DFT results

We ran r²SCAN on tetragonal KAg2SiTe4 (I-42m) and found that its shear modulus G is 10 GPa and its modulus of elasticity is 28 GPa.
We ran GGA-PBE on cubic EuCrN3 (Pm-3m) and found that its bulk modulus is 208 GPa.
We ran GGA-PBE on tetragonal RbBrCl4 (I4/mcm) and found that its theoretical bandgap energy is 2.16 eV.
When orthorhombic GeO2 (Cmc2_1) is calculated with r²SCAN, the average volume per atom is 20.7 A^3/atom. When GeO2 (P42/mnm) is measured, the volume is 9.26 Å³/atom (diffraction).